Simulation summary

At the DFT (PBE) level, CuIrNi2 [#47] shows a calculated band gap of 0.00 eV.

According to DFT (r2SCAN), Nb3Re2Sc [#44] has a calculated band gap of 0.00 eV.

According to HSEsol, GeHf2O8Ti [#1] has a calculated band gap of 4.66 eV.

According to DFT (PBEsol), Cd4HgTe5 [Imm2] has a calculated band gap of 0.31 eV. Experiment gives Cd4HgTe5 (alloy, F-43m) a band gap of 1.05 eV (300 K, optical transmission).

At the HSE06@PBE level, the (11-20) surface of MgCdZnTe3 [P3m1] (9.1 Å film) shows a calculated band gap of 2.47 eV.

According to HSE06@PBE, a sheet of As4O2SSe3 has a calculated band gap of 1.26 eV.

According to PBE+D3, the (11-20) surface of CuPt-ordered InGaAs2 [R3m] (6.3 Å film) has a calculated band gap of 0.44 eV. Measurements on bulk Ga0.5In0.5As (alloy, F-43m) find a band gap of 0.81 eV.

According to DFT (PBEsol), Al2N4ScY [#47] has a calculated band gap of 0.65 eV.

According to DFT (PBE), O2PbSnSr6 [#225] has a calculated band gap of 0.00 eV.

According to PBE+D3(BJ), a sheet of MoTe4Br [P-1] (2 layers) has a calculated band gap of 0.88 eV.

According to GW (G0W0 from PBE), vacancy-ordered double perovskite Cl6Rb2Sn has a calculated band gap of 5.12 eV. As measured, it has an optical gap of 4.42 eV (powder, diffuse reflectance).

At the hybrid DFT (HSE06) level, a sheet of Mo4Se3STe4 shows a calculated band gap of 1.72 eV.